NH4Fe(HCO2)Cl2 (C2/c): calculated and measured properties

Volume. In the lab it is 12.06 Å³/atom (90 K, diffraction). Calculations give 11.84 Å³/atom with r2SCAN+U+rVV10.